2H-SiC (space group P63mc), temperature: 300, bands: hse06, carriers: holes, doping: 19 by derived from HSE06 and from r²SCAN's bands fitted to HSE06's (with spin-orbit coupling) => theoretical band gap with SOC 3.16 eV [expt.: band gap 3.2 eV (2H)]
Ti5Zr3Bi8O28 (space group P1) by r²SCANh => theoretical band gap with SOC 3.49 eV, volumetric mass density 7.32 g cm⁻³, E_hull (compound itself excluded from the hull) 21 meV atom⁻¹
TaAg3Se4 (space group P-43m), temperature: 900, carriers: electrons, doping: 19 by r²SCAN's bands with HSE06's correction to the gap (with spin-orbit coupling) => theoretical band gap with SOC 2.46 eV
Ti7ZrHg8O24 (space group R3) by r²SCANh => theoretical band gap with SOC 2.41 eV, volumetric mass density 8.59 g cm⁻³, E_hull (compound itself excluded from the hull) 91 meV atom⁻¹
Zn3Si2As6H4 (space group Fdd2) by r²SCANh => theoretical band gap with SOC 2.26 eV, E_hull (compound itself excluded from the hull) 48 meV atom⁻¹
In7TlS8 (space group R3m) by HSE06 => theoretical band gap with SOC 1.44 eV
zinc-blende GaN (space group F-43m), temperature: 300, bands: hse06, carriers: holes, doping: 19 by derived from HSE06 and from r²SCAN's bands fitted to HSE06's (with spin-orbit coupling) => theoretical band gap with SOC 3.00 eV [expt.: band gap 3.23 eV (cubic, 300 K)]
Al3CuPt2Ti3Li2 (space group Imm2) by B3LYP => theoretical band gap with SOC 1.14 eV, E_hull (compound itself excluded from the hull) 50 meV atom⁻¹
SnCaN2 (space group R-3m), temperature: 300, carriers: electrons, doping: 19 by r²SCAN's bands with HSE06's correction to the gap (with spin-orbit coupling) => theoretical band gap with SOC 2.84 eV [expt.: band gap 2.3 eV (UV-vis diffuse reflectance)]
Al6Au5HgMg11LiO24 (space group P2/m) by HSE06 => theoretical band gap with SOC 1.79 eV
Hf3ScNi3TlTe8 (space group Pm) by HSE06 => theoretical band gap with SOC 0.42 eV
ZnH2 (space group P42/mnm), temperature: 300, bands: hse06, carriers: electrons, doping: 19 by derived from HSE06 and from r²SCAN's bands fitted to HSE06's (with spin-orbit coupling) => theoretical band gap with SOC 2.18 eV
3R-AlAgO2, temperature: 300, carriers: electrons, doping: 19 by r²SCAN's bands with HSE06's correction to the gap (with spin-orbit coupling) => theoretical band gap with SOC 2.84 eV [expt.: band gap 3.2 eV (3-layer polytype, powder, diffuse reflectance)]
tetragonal GeO2 by derived from HSE06 and from r²SCAN's bands fitted to HSE06's (with spin-orbit coupling) => theoretical band gap with SOC 3.74 eV [expt.: band gap 4.68 eV (rutile)]
Au5Gd3O12 (space group P-1) by HSE06 => theoretical band gap with SOC 3.07 eV, volumetric mass density 10.20 g cm⁻³, E_hull (compound itself excluded from the hull) 25 meV atom⁻¹
Zn4Sn2SeS3Cl8 (space group P2/c) by HSE06 => theoretical band gap with SOC 2.30 eV
GaSiO2N (space group C2/m), temperature: 300, bands: hse06, carriers: electrons, doping: 19 by derived from HSE06 and from r²SCAN's bands fitted to HSE06's (with spin-orbit coupling) => theoretical band gap with SOC 5.07 eV
AgAs2 (space group P21/c), temperature: 600, carriers: electrons, doping: 19 by r²SCAN's bands with HSE06's correction to the gap (with spin-orbit coupling) => theoretical band gap with SOC 0.94 eV
Ga25CdP25S (space group R3) by r²SCANh => theoretical band gap with SOC 2.29 eV, volumetric mass density 4.18 g cm⁻³, E_hull (compound itself excluded from the hull) 17 meV atom⁻¹
TaAu3Te4 (space group P-43m), temperature: 900, carriers: electrons, doping: 19 by r²SCAN's bands with HSE06's correction to the gap (with spin-orbit coupling) => theoretical band gap with SOC 1.66 eV
Pb4HfTi3O12 (space group I4mm) by HSE06 => theoretical band gap with SOC 3.25 eV, volumetric mass density 8.20 g cm⁻³, E_hull (compound itself excluded from the hull) 23 meV atom⁻¹
Al6TeO12 (space group P-1) by HSE06 => theoretical band gap with SOC 4.47 eV, volumetric mass density 4.28 g cm⁻³, E_hull (compound itself excluded from the hull) 35 meV atom⁻¹
wurtzite AlSb (space group P63mc), temperature: 900, carriers: electrons, doping: 19 by r²SCAN's bands with HSE06's correction to the gap (with spin-orbit coupling) => theoretical band gap with SOC 1.40 eV [expt.: AlSb (F-43m): band gap 1.65 eV (indirect)]
ScAlTeO6 (space group P42nm), gap: HSE06, wavelength: 589, thickness: 500 by HSE06 (with r²SCAN's spin-orbit coupling added) => theoretical band gap with SOC 4.29 eV, theoretical lowest direct gap minus fundamental gap (SOC included) 0.00 eV